First-principles data

Crystal	Symmetry	System	measured	Functional	Remark	Result
2H-MoS2	P63/mmc	As substituting for S, under +1.5% of biaxial strain in the (0001) plane, 1 in 16	-	PBE+D3(BJ)	-	substitution energy E_sub 1.88 eV
In2Al2AsP2Sb	Pm	-	-	PET-OMAD-S (machine-learned potential)	-	Hill shear modulus 28.72 GPa; Young's modulus (Voigt–Reuss–Hill average) 74.47 GPa; highest zone-center phonon frequency of the computed cell 398.3 1/cm; ΔH_mix relative to In2Al2P3Sb (Amm2) and In2Al2As3Sb (Amm2) 4.273 meV/atom; Voigt-Reuss-Hill Poisson ratio ν_VRH 0.297; empirically estimated Vickers hardness 4.336 GPa
ZrTiTa12	R-3	-	-	EAM (force field)	-	Hill shear modulus 63.30 GPa; Young's modulus (Voigt–Reuss–Hill average) 169.7 GPa; elastic constant C11 271.9 GPa; elastic constant C12 135.0 GPa; elastic constant C13 123.8 GPa; elastic constant C33 287.4 GPa
ordered WS1.5Se0.5	Cm	2D slab, 2 monolayers	-	rev-vdW-DF2	-	cleavage energy 0.38 J m⁻²
InSbSe3	C2/m	-	-	r²SCAN+D3(BJ)	-	average spacing between neighboring layers 9.520 Å
Ba2N	R-3m	-	volume = 35.03 Å³/atom (293 K, diffraction)	DFT (LDA)	-	mean atomic volume 31.0 Å3/atom
MgCd2ZnTe3Se	P1	-	-	MACE-MPA-0 (machine-learned potential)	-	formation energy from the elements -0.64 eV/atom
LiMg2Ga	Fm-3m	-	-	DFT-PBE	doubtful: the k-mesh, or the interpolation on it, may be too coarse	D(E) averaged from about 0.4 eV below to about 0.4 eV above EF 0.208 states/eV per atom
Ba2TiZrO6	P4/mmm	-	-	MACE-MPA-0 (machine-learned potential)	-	mean atomic volume 14.3 Å3/atom
diamond cubic silicon	Fd-3m	neutral V_Si, periodic cell with 54 atoms	-	DFT-HSE06	-	net spin magnetic moment per cell 2 Bohr magnetons; maximum spin magnetic moment on a single atom 0.159 Bohr magnetons
BaLa2HfO6(001) slab	P21/c	13.1 Å thick	-	WC	doubtful: it includes the strain energy of another functional's geometry	γ_surf 1.20 J m⁻²
ordered CsBr0.5Cl0.5	R-3m	-	-	DFT-PBE	doubtful: it includes the strain energy of another functional's geometry	formation energy from the elements -1.92 eV/atom
Ta2W2S5Se3	Cm	-	-	optB88-vdW	doubtful	D(E) averaged from about 0.4 eV below to about 0.4 eV above EF 0.448 states/eV per atom
ScCu2InO4	P-3m1	-	-	DFT (LDA)	doubtful	mean clamped-ion dielectric constant 5.738; mean long-wavelength refractive index 2.395
Tl3AsSe2S	Cm	-	-	PET-OMAD-S (machine-learned potential)	-	Hill shear modulus 6.50 GPa; Young's modulus (Voigt–Reuss–Hill average) 17.81 GPa; highest zone-center phonon frequency of the computed cell 330.1 1/cm; ΔH_mix relative to Tl3AsSe3 (R3m) and Tl3AsS3 (R3m) 1.752 meV/atom; Voigt-Reuss-Hill Poisson ratio ν_VRH 0.370; speed of sound (longitudinal, polycrystalline) 2.023 km s⁻¹
Si3N4 (silicon nitride)	-	slab model of the (0001) surface, with a thickness of about 7 Å	-	HSE06@PBE	-	calculated min. direct gap 3.345 eV
Ga2Al2As3Sb(11-20) slab	R3m	10.4 Å thick	-	PET-OMat-S (machine-learned potential)	-	γ_surf 0.53 J m⁻²
fcc cobalt(110) slab	-	4.9 Å thick	Co (Fm-3m): mean surface energy = 2.282 J/m² (high temperature, near melting point)	DFT-PBE	doubtful: it includes the strain energy of another functional's geometry	γ_surf 3.34 J m⁻²
KNaTaAsO6	F-43m	-	-	MACE-MPA-0 (machine-learned potential)	-	formation energy from the elements -2.11 eV/atom
MgSnAs2	R3m	-	-	SevenNet-l3i5 (machine-learned potential)	-	elastic constant C44 10.78 GPa; Voigt-Reuss-Hill Poisson ratio ν_VRH 0.358; speed of sound (longitudinal, polycrystalline) 3.772 km s⁻¹; transverse wave speed cT in a polycrystalline solid 1.773 km s⁻¹; Debye temperature (elastic) 194.4 K
2H-tungsten telluride	-	2D slab, 1 layer thick	-	revTPSS	-	orientationally averaged effective hole mass (harmonic average) 0.428 m_e
ordered Hf0.5Ti0.5O2	I41/a	-	-	r²SCAN0	doubtful: it includes the strain energy of another functional's geometry	ΔH_mix relative to HfO2 (P42/nmc) and TiO2 (P42/nmc) -71.02 meV/atom
Nb2W(001) slab	Fmmm	13.7 Å thick	-	DFT-PBE	-	vacuum work function 4.49 eV
TaWO4	Cmmm	N_O (next to 2 Ta and 1 W), 1 out of 16	-	DFT-r2SCAN	-	D(E) averaged from about 0.4 eV below to about 0.4 eV above EF 0.424 states/eV per atom